How well do first-principles methods describe T′-phase Nd2CuO4?

### Néel temperature
| source | value | notes |
|---|---|---|
| r2SCAN linear response, Monte Carlo | 141 K | calculated |
| expt. | 270 K | - |
| expt. | 276 K | for Cu, of the Cu moments, by neutron scattering |

### Lattice constant c
| source | value | notes |
|---|---|---|
| RPBE | 12.5 Å | calculated |
| DFT-PBEsol | 12.18 Å | calculated |
| DFT (LDA) | 12.1 Å | calculated |
| HSE06+D3 | 12.07 Å | calculated |
| r2SCAN+D3 | 12.21 Å | calculated |
| AM05 | 12.21 Å | calculated |
| BEEF-vdW | 12.37 Å | calculated |
| vdW-DF3-opt2 | 12.22 Å | calculated |
| DFT-PBE | 11.98 Å | calculated |
| MS2 | 12.18 Å | calculated |
| PBE0 | 12.23 Å | calculated |
| HSEsol | 12.12 Å | calculated |
| DFT-r2SCAN | 12.26 Å | calculated |
| revTPSS | 12.22 Å | calculated |
| expt. | 12.14 Å | 20 K, diffraction |

### Volume
| source | value | notes |
|---|---|---|
| r2SCAN+D3 | 13.53 Å³/atom | calculated |
| DFT-r2SCAN | 13.66 Å³/atom | calculated |
| DFT-HSE06 | 13.63 Å³/atom | calculated |
| SevenNet-0 (machine-learned potential) | 13.92 Å³/atom | calculated |
| DFT-PBEsol | 13.37 Å³/atom | calculated |
| DFT (LDA) | 13.02 Å³/atom | calculated |
| PBE0 | 13.63 Å³/atom | calculated |
| revTPSS | 13.59 Å³/atom | calculated |
| AM05 | 13.43 Å³/atom | calculated |
| revPBE+D3 | 13.68 Å³/atom | calculated |
| LAK | 14.1 Å³/atom | calculated |
| DFT-PBE | 13.37 Å³/atom | calculated |
| MS2 | 13.47 Å³/atom | calculated |
| rev-vdW-DF2 | 13.67 Å³/atom | calculated |
| expt. | 13.53 Å³/atom | diffraction |
| expt. | 13.45 Å³/atom | 20 K, diffraction |

### Lattice constant a
| source | value | notes |
|---|---|---|
| HSEsol | 3.914 Å | calculated |
| rev-vdW-DF2 | 3.955 Å | calculated |
| DFT-PBE | 3.95 Å | calculated |
| BEEF-vdW | 4.001 Å | calculated |
| DFT-PBEsol | 3.921 Å | calculated |
| PBE0 | 3.95 Å | calculated |
| DFT-r2SCAN | 3.947 Å | calculated |
| LAK | 3.992 Å | calculated |
| DFT-HSE06 | 3.95 Å | calculated |
| optB88-vdW | 3.97 Å | calculated |
| r2SCANh | 3.944 Å | calculated |
| AM05 | 3.924 Å | calculated |
| DFT (LDA) | 3.882 Å | calculated |
| B3LYP | 3.991 Å | calculated |
| expt. | 3.945 Å | T' (Nd2CuO4 type), polycrystal, oxygen content 3.95 by TGA, powder XRD |

### Highest zone-center phonon (calculated without LO-TO splitting)
| source | value | notes |
|---|---|---|
| BEEF-vdW | 483 cm⁻¹ | calculated |
| PBE0 | 521 cm⁻¹ | calculated |
| r2SCAN+U | 513 cm⁻¹ | calculated |
| DFT-PBEsol | 513 cm⁻¹ | calculated |
| DFT-r2SCAN | 513 cm⁻¹ | calculated |
| revPBE | 481 cm⁻¹ | calculated |
| r2SCAN0 | 536 cm⁻¹ | calculated |
| r2SCAN+D3 | 519 cm⁻¹ | calculated |
| DFT (LDA) | 530 cm⁻¹ | calculated |
| SCAN | 513 cm⁻¹ | calculated |
| DFT-HSE06 | 521 cm⁻¹ | calculated |
| RPBE | 477 cm⁻¹ | calculated |
| DFT-PBE | 492 cm⁻¹ | calculated |
| PBE+D3 | 505 cm⁻¹ | calculated |
| expt. | 510 cm⁻¹ | single crystal, 300 K, infrared reflectance |

### Static dielectric constant
| source | value | notes |
|---|---|---|
| r2SCAN, with HSE06's ε∞ | 16.3 | calculated |
| HSEsol | 15.5 | calculated |
| r2SCAN+rVV10, with HSE06's ε∞ | 15.5 | calculated |
| r2SCAN and HSE06 | 16.3 | calculated |
| r2SCAN+D3, with HSE06's ε∞ | 15.7 | calculated |
| PBE0 | 16.5 | calculated |
| r2SCAN+D4, with HSE06's ε∞ | 16 | calculated |
| HSE06+D3 | 15.1 | calculated |
| DFT-HSE06 | 16.7 | calculated |
| r2SCAN+U, with HSE06's ε∞ | 16.4 | calculated |
| expt. | 19.3 | single crystal, in the basal plane, 300 K, infrared reflectance |

### Density
| source | value | notes |
|---|---|---|
| DFT-PBE | 7.385 g/cm³ | calculated |
| r2SCAN+rVV10 | 7.3 g/cm³ | calculated |
| DFT-r2SCAN | 7.22 g/cm³ | calculated |
| r2SCAN+U | 7.21 g/cm³ | calculated |
| expt. | 7.3 g/cm³ | tetragonal |